Calculated properties

r²SCAN gives CdBe2S2Se [Imm2] a calculated direct band gap of 2.152 eV.
PBEsol predicts that SrHf2Pt2 [I4/mmm] has an electrical resistivity at 300 K of 20.8 micro-ohm cm.
optPBE-vdW predicts that Ba2GeI6 [R-3m] has a wavenumber of the lowest-lying optical phonon at the Brillouin zone centre (negative if imaginary) of -60.64 cm⁻¹.
LAK gives Tl2ZnF4 [I4/mmm] (on the lattice of K2ZnF4) a calculated energy band gap of 3.94 eV.
r²SCAN gives TlHgInCl6 [P312] a wavenumber of the lowest-lying optical phonon at the Brillouin zone centre (negative if imaginary) of 29.53 cm⁻¹.
PBEsol predicts that Fe3Zn [P-6m2] has a density of states N(E) averaged over approximately E_F ± 0.2 eV of 0.789 states/eV per atom, an average Fermi velocity of 2.796 10⁵ m/s, a G_VRH of 140.1 GPa, a VRH-averaged elastic modulus E of 353.2 GPa, an elastic constant C11 of 468.3 GPa and an elastic constant C12 of 164.4 GPa.
SevenNet-l3i5 (machine-learned potential) predicts that EuLiSF [P4/nmm] has an atomic volume of 17.4 Å3/atom.
r²SCAN gives Ta2ZrGe6 [C222] a volumetric mass density of 9.872 g cm⁻³, an average nearest-neighbour interatomic distance of 2.680 angstrom, an a-axis length of 5.037 angstrom, a b of 8.668 angstrom, a unit-cell edge length c of 6.849 angstrom and a mean Zr-site bond distance (CN = 10) of 2.836 angstrom.
PBEsol gives ordered Rb0.5Li0.5Cl [P4/nmm] (remark: without LO-TO splitting) a highest phonon wavenumber at q = 0 (without LO–TO splitting) of 396 cm⁻¹.
PET-MAD-S 1.6 (machine-learned potential) gives Hf2AlSi2 [Immm] (+1.6% equibiaxial strain in (010)) (remark: without LO-TO splitting) a highest phonon wavenumber at q = 0 (without LO–TO splitting) of 444 cm⁻¹.
PET-OMAD-S (machine-learned potential) predicts that SiGe5 [P63mc] has a bulk modulus B_0 of 70 GPa.
LDA predicts that Ru3Ir [P63/mmc] has a density of states N(E) averaged over approximately E_F ± 0.2 eV of 0.827 states/eV per atom.
PET-MAD-S 1.6 (machine-learned potential) gives NaLaOsH6 [F-43m] a bulk modulus B_0 of 62 GPa.
LDA predicts that Cr5S4 [I4/m] (in the unit cell of V5S4) has a magnetization M of 0.47 μB/atom.
HSE06 gives CuIr2Sn2 [C2/m] a calculated energy band gap of 0.00 eV.
In the lab, unstrained ZrSe2 (1T, P-3m1) shows a band gap of 1.2 eV. r²SCAN predicts that ZrSe2 [C2/m] (in the unit cell of ZrS2) has a calculated energy band gap of 0.34 eV.